Computed values

At the r²SCAN level, the (001) surface of silver copper vanadium telluride AgCu2VTe4 [P-42m] shows a γ_surf of 0.3 J/m2.
At the r²SCAN level, the cesium ruthenium iridium oxide CsRuIr2O6 [Cmcm] shows an E_f of -1.0 eV per atom.
At the r²SCAN level, an isolated Cu solute atom in Zr2CN [R-3m] shows a dilute heat of solution of Cu of 2.10 eV, a heat of solution of copper at its solubility limit of 2.16 eV, a ΔV per Cu atom of 10.7 Å³ and an excess of the dissolution enthalpy at saturation over its element-referenced value of 0.06 eV.
At the r²SCAN level, Sr4PtO6 [Cmce] shows a V/N of 15 Å³/atom. When Sr4PtO6 (R-3c) is measured, the volume is 14.81 Å³/atom (diffraction).
At the r²SCAN level, the (001) surface of lithium copper niobium sulfide LiCu5Nb2S8 [I-4m2] (another cut) (remark: may be polar) shows a γ_surf of 0.6 J/m2.
According to HSE06+D3, the cadmium indium tin nitride CdIn2SnN4 [I-42m] has a theoretical band gap of 0.6 eV.
According to r²SCAN+rVV10, the (10-1) ZnSnSbP surface [Cc] has a γ_surf of 0.7 J/m2.
At the r²SCAN+rVV10 level, CsCo4Ge3 [P4/mmm] shows a modulus of rigidity (G) of 27 GPa and a modulus of elasticity in tension of 70 GPa.
According to r²SCAN, Lu2FeIr5B2 [P4/mbm] has a bulk modulus of 237 GPa.
At the r²SCAN level, Au2GeP3 [P2/c] shows a modulus of rigidity (G) of 39 GPa and a modulus of elasticity in tension of 102 GPa.
According to PBEsol, the (210) surface of zirconium ruthenium boride ZrRuB [Pmma] has a WF of 3.6 eV.
At the PBEsol level, the (001) surface of Ba2Bi [I4/mmm] shows a WF of 1.8 eV.
According to r²SCAN, the tantalum tungsten carbide Ta4WC4 [I4/m] has an E_f of -0.6 eV per atom.
According to DD-r²SCANH with spin-orbit coupling, Li2Sr2Mg2SiTe3 [P-3m1] has a bandgap difference (lowest direct − fundamental, DD-r2SCANH) of 0.92 eV.
According to r²SCAN+rVV10, the strontium beryllium arsenide Sr2BeAs2 [Pmmn] has a modulus of rigidity (G) of 32 GPa and a modulus of elasticity in tension of 79 GPa.
According to r²SCAN, intermetallic LiCoAl2 [P4/mmm] has a total magnetic moment per atom of 0.0 μB per atom.